Simulation summary

When 3R-molybdenum disulfide [R3m, #160] is calculated with LDA, the harmonic average of the effective mass of holes over crystal directions is 0.649 m_e. In the lab, MoS2 (2H, P63/mmc) shows a hole mass of 0.8 m_e (in the basal plane, 20 K, ARPES).

When Tl3AsS3 [R3m, #160] (+2.25% shear, axes [0001] and [11-20]) is calculated with PBEsol, the harmonic average of the effective mass of holes over crystal directions is 0.376 m_e, the strain energy per atom is 0.288 meV/atom and the shear stress τ is 0.157 GPa.

We ran GLLB-SC on ordered Sn0.5Ge0.5N [Ima2, #46] (-2.25% equibiaxial strain in (001)) and found that its harmonic average of the effective mass of holes over crystal directions is 0.589 m_e.

When Sr3BAsO3 [P6_3/mmc, #194] (in the unit cell of Ba3BAsO3) is calculated with PBE, the harmonic average of the effective mass of holes over crystal directions is 0.765 m_e.

When ordered W0.25Mo0.75Se2 [P-6m2, #187] is calculated with GFN1-xTB (tight binding) (remark: doubtful: it relaxed to a cell whose proportions differ from the given one's by over 8%), the harmonic average of the effective mass of holes over crystal directions is 0.814 m_e.

When ordered Sc0.25Al0.75N [C2/m, #12] is calculated with PBEsol, the harmonic average of the effective mass of holes over crystal directions is 0.494 m_e.

We ran PBEsol on Ga4Al2P5As [Pmm2, #25] (-1.5% [010] uniaxial strain, lateral dimensions fixed) and found that its harmonic average of the effective mass of holes over crystal directions is 0.237 m_e, its strain energy per atom is 2.334 meV/atom and its σ (uniaxial, tension positive) is -2.447 GPa.

We ran PBEsol+D3 on PbGe5C6 [P3m1, #156] and found that its harmonic average of the effective mass of holes over crystal directions is 0.469 m_e.

When GaP [R-3m] (+0.5% biaxial strain in the (11-20) plane) is calculated with PBEsol, the harmonic average of the effective mass of holes over crystal directions is 0.214 m_e, the strain energy per atom is 0.570 meV/atom and the mean in-plane normal stress in the tension-positive convention is 0.898 GPa. Experiment gives unstrained GaP (F-43m) a hole mass of 0.67 m_e (300 K).

When Ba2ScTaO6 [Pmm2, #25] is calculated with SCAN (remark: doubtful), the harmonic average of the effective mass of holes over crystal directions is 1.682 m_e.

When ordered In0.25Al0.75N [Pm, #6] (+4.5% equibiaxial strain in (001)) is calculated with PBE, the harmonic average of the effective mass of holes over crystal directions is 3.673 m_e, the strain energy per atom is 47.40 meV/atom and the mean in-plane normal stress in the tension-positive convention is 13.64 GPa.

When Pb3Nb2SnO9 [Pm] is calculated with PBEsol (remark: doubtful), the harmonic average of the effective mass of holes over crystal directions is 1.823 m_e.

When ordered Hf0.5Zr0.5O2 [Pc, #7] (P = 2.5 GPa) is calculated with PBE, the harmonic average of the effective mass of holes over crystal directions is 2.366 m_e.

We ran SCAN on lanthanum scandate [R-3c, #167] (P = 4 GPa) and found that its harmonic average of the effective mass of holes over crystal directions is 0.857 m_e.

When ordered AlP0.5As0.5 [P3m1, #156] is calculated with PBEsol, the harmonic average of the effective mass of holes over crystal directions is 0.338 m_e.

When MgB2ZrO6 [R-3, #148] (-2.25% equibiaxial strain in (0001)) is calculated with GLLB-SC, the harmonic average of the effective mass of holes over crystal directions is 3.145 m_e.

We ran SCAN on Ca2SbH [P-6m2, #187] (P = 6 GPa) and found that its harmonic average of the effective mass of holes over crystal directions is 1.029 m_e.

When Cs2SnICl5 [I4mm, #107] (+1.5% equibiaxial strain in (100)) is calculated with PBE, the harmonic average of the effective mass of holes over crystal directions is 1.329 m_e, the strain energy per atom is 0.503 meV/atom and the mean in-plane normal stress in the tension-positive convention is 0.213 GPa.

We ran PBE on ScCdInO4 [R3m, #160] (remark: doubtful) and found that its harmonic average of the effective mass of holes over crystal directions is 2.045 m_e.

When In4Ga3AlN8 [Pm, #6] (under biaxial strain of +2% in the (001) plane, other dimensions fixed) is calculated with PBE, the harmonic average of the effective mass of holes over crystal directions is 0.181 m_e, the strain energy per atom is 10.22 meV/atom and the mean in-plane normal stress in the tension-positive convention is 5.947 GPa.

When ordered Si0.5Ge2.5N4 [I-4, #82] (+1% equibiaxial strain in (001)) is calculated with PBE (remark: doubtful), the harmonic average of the effective mass of holes over crystal directions is 1.510 m_e.

We ran r2SCAN on tetragonal ZrOS [P4/nmm] (-3.6% biaxial strain in the (110) plane) and found that its harmonic average of the effective mass of holes over crystal directions is 0.509 m_e, its strain energy per atom is 42.54 meV/atom and its mean in-plane normal stress in the tension-positive convention is -14.52 GPa.

We ran r2SCAN+D3(BJ)-ATM+SOC on KLiO [I4/mmm, #139] (remark: doubtful) and found that its harmonic average of the effective mass of holes over crystal directions is 3.824 m_e.

We ran LDA+U on Sn2SbNbO6 [Amm2, #38] and found that its harmonic average of the effective mass of holes over crystal directions is 0.598 m_e.

We ran GFN1-xTB (tight binding) on α-silicon nitride (under biaxial strain of +3% in the (11-20) plane, other dimensions fixed) and found that its harmonic average of the effective mass of holes over crystal directions is 3.183 m_e, its strain energy per atom is 27.26 meV/atom and its mean in-plane normal stress in the tension-positive convention is 11.98 GPa.

We ran WC on YInAlN3 [P3m1, #156] (-1% equibiaxial strain in (0001)) and found that its harmonic average of the effective mass of holes over crystal directions is 0.712 m_e.

When titanium orthosilicate [F-43m, #216] is calculated with r2SCAN (remark: doubtful), the harmonic average of the effective mass of holes over crystal directions is 1.666 m_e.

We ran PBE+D3(BJ) on Ta2Mo2O11 [R-3m, #166] (+1.5% axial strain in the [11-20] direction) (remark: doubtful) and found that its harmonic average of the effective mass of holes over crystal directions is 2.303 m_e.

We ran PBE on tantalum pentoxide [Cmmm, #65] (+0.8% axial strain in the [100] direction) and found that its harmonic average of the effective mass of holes over crystal directions is 2.125 m_e.

When LaIn2N3 [P-3m1, #164] is calculated with r2SCAN (remark: doubtful), the harmonic average of the effective mass of holes over crystal directions is 0.642 m_e.

When TiGe3O8 [C2/m, #12] (+1% equibiaxial strain in (010)) is calculated with PBEsol, the harmonic average of the effective mass of holes over crystal directions is 1.490 m_e, the strain energy per atom is 1.882 meV/atom and the mean in-plane normal stress in the tension-positive convention is 3.475 GPa.

When TaNbO5 [Pm, #6] (+3% axial strain in the [001] direction) is calculated with vdW-DF-cx, the harmonic average of the effective mass of holes over crystal directions is 1.908 m_e.